Computed values

Q: What does DFT (PBEsol) give for a neutral In antisite on the Sc site (In_{Sc}) (site 1 of 4) in Sc4InAl2N7 (space group Cm, No. 8) (42-atom cell)?
A: The computed widest gap near the Fermi level is 1.088 eV and the computed gap between filled and empty levels is 1.088 eV.

Q: What does r²SCAN+D3(BJ) give for a free-standing 2D crystal of InGaSSe (space group P3m1, No. 156) (2 layers) (remark: doubtful)?
A: The ionization energy is 5.98 eV.

Q: What does HSEsol give for the (110) surface of Ti4Mo3 (space group C2/m) (8.0 Å film)?
A: The computed band gap is 0.00 eV.

Task: estimate the OFR2 result for Pt substituting for Cu (Pt_{Cu}) in TiCo4Cu (space group F-43m, No. 216) (1 in 4) (remark: doubtful).
Answer: density of states within about 0.4 eV of the Fermi level 1.088 states/eV per atom, spin polarisation near the Fermi level -57.97 %, net spin moment of the cell 19.15 μB and largest spin moment on one atom 1.406 μB

Task: estimate the PET-MAD-S 1.6 (machine-learned potential) result for Sc5Ag4Al (space group P4/mmm, No. 123).
Answer: bulk modulus 77 GPa

Q: What does r2SCAN meta-GGA give for Ga substituting for Ge in Pd7Ge (space group Fm-3m) (1 in 4)?
A: The density of states within about 0.4 eV of the Fermi level is 1.100 states/eV per atom.

Task: estimate the PET-OMat-S (machine-learned potential) result for YNi2Zn4 (space group I4/mmm).
Answer: formation energy -0.30 eV per atom

Q: What does r2SCAN meta-GGA give for a (11-20)-oriented LiCrSe2 surface (space group R-3m, No. 166) (14.6 Å film)?
A: The computed band gap is 0.31 eV.

Task: estimate the r²SCAN+D3(BJ) result for the (100) surface of BeHg3S4 (space group I-42m) (14.0 Å film).
Answer: ionization energy 6.53 eV

Q: What does vdW-DF3-opt1 give for SrPb3Ba2B2N6 (space group I4mm, No. 107)?
A: The volume is 18.7 Å³ per atom.

Q: What does DFT-LDA give for a Rb-for-K substitution (site 2 of 3) in K₃WO₃F₃ (space group R3, No. 146) (substituted fraction x = 1/12) (remark: doubtful: it includes the strain energy of another functional's geometry)?
A: The substitution energy is 0.22 eV.

Q: What does r2SCAN meta-GGA give for CuSbS2 (space group C2/c, No. 15) (remark: doubtful: it relaxed to a cell whose proportions differ from the given one's by over 8%)?
A: The volume is 23.4 Å³ per atom.
Measurements on CuSbS2 (Pnma) find a volume of 20.70 Å³/atom (diffraction).

Q: What does r2SCAN meta-GGA give for Au substituting for Mg in Sr-åkermanite (Sr2MgSi2O7) (space group P-421m) (1 in 4)?
A: The net spin moment of the cell is 1 μB and the largest spin moment on one atom is 0.329 μB.

Q: What does HSE06 hybrid DFT give for BaSrTe2 (space group R-3m, No. 166)?
A: The computed band gap is 2.37 eV.

Task: estimate the rMS-RPBEl result for C substituting for O (C_{O}) in rutile IrO2 (12.5% C).
Answer: density of states within about 0.4 eV of the Fermi level 0.436 states/eV per atom

Q: What does r2SCAN meta-GGA give for MnPd12Au3 (space group P4/mmm, No. 123) (remark: doubtful)?
A: The spin polarisation near the Fermi level is -12.17 %.

Q: What does r2SCAN meta-GGA give for a neutral S monovacancy (V_{S}) (site 4 of 4) in CdHgSSe (space group Cm, No. 8) (32-atom cell)?
A: The computed widest gap near the Fermi level is 0.831 eV and the computed gap between filled and empty levels is 0.831 eV.

Task: estimate the N12 result for Bi substituting for As (Bi_{As}) (8-fold site) in TaAs2 (space group C2/m, No. 12) (1 in 32).
Answer: computed gap between filled and empty levels 0.000 eV

Q: What does r2SCAN meta-GGA give for In6Al3GaP10 (space group C2, No. 5)?
A: The hole mass (harmonic mean over directions) is 0.258 m_e and the energy of mixing from In3Ga2P5 and In3Al2P5 in the I-4m2 structure is 0.670 meV/atom.

Q: What does HSE06 hybrid DFT give for the (010) surface of CaGa4 (space group C2/m) (12.1 Å film)?
A: The work function is 3.89 eV.

Task: estimate the PET-OMat-S (machine-learned potential) result for InGa4Bi (space group P6/mmm, No. 191) (remark: doubtful: it relaxed to a cell whose proportions differ from the given one's by over 8%).
Answer: shear modulus (Hill average) 10.34 GPa, Young's modulus (Hill average) 28.92 GPa, elastic constant C11 77.17 GPa, elastic constant C12 63.62 GPa, elastic constant C13 20.89 GPa and elastic constant C33 74.17 GPa

Task: estimate the HSE06 hybrid DFT result for InAl2PSb2 (space group P3m1, No. 156).
Answer: lattice constant a 4.276 Å, lattice constant c 10.60 Å, density 4.386 g/cm³, mean distance to the nearest neighbour 2.596 Å and shortest distance between two atoms 2.548 Å

Task: estimate the DFT (PBEsol) result for a (010)-oriented NiWO4 surface (space group P2/c, No. 13) (16.9 Å film) (remark: not the ground state).
Answer: largest spin moment on one atom 1.537 μB

Q: What does HSE06 hybrid DFT give for In2GaAlTe4 (space group I-42m, No. 121)?
A: The formation energy is -0.43 eV per atom.